{"formula": "ordered Sb2S1.5Te1.5", "case": "sheet", "xc": "GGA-PBE", "ionization potential [eV]": 5.3}
{"formula": "galena (PbS)", "case": "(001) face, 11.8 Å film", "xc": "LDA", "ionization potential [eV]": 4.7, "experimental value": "PbS (Fm-3m): ionisation energy 5 eV (photoemission threshold)"}
{"formula": "LaAlH6", "sg": "R-3m", "case": "(11-20) surface, 9.7 Å film", "xc": "r²SCAN", "ionization potential [eV]": 5.5}
{"formula": "ordered GeS0.5Se0.5", "sg": "Pmc21, orthorhombic", "case": "sheet, 3 layers", "xc": "LDA", "remark": "doubtful", "ionization potential [eV]": 4.8, "experimental value": "GeS0.5Se0.5 (alloy, Pnma): ionisation energy 5.6 eV (XPS)"}
{"formula": "GaAlNP (11-20)", "sg": "P3m1, trigonal", "case": "3.5 Å film", "xc": "GGA-PBEsol", "ionization potential [eV]": 5.6}
{"formula": "HInO2 (100)", "sg": "Pmn21, orthorhombic", "case": "8.3 Å film", "xc": "GGA-PBE", "ionization potential [eV]": 6.3}
{"formula": "tetragonal ZrO2 (100)", "case": "5.4 Å film", "xc": "revTPSS", "ionization potential [eV]": 4.7}
{"formula": "ordered Sr0.25Ca0.75O (11-20)", "sg": "R-3m, rhombohedral", "case": "5.2 Å film", "xc": "GGA-PBEsol", "ionization potential [eV]": 3.2}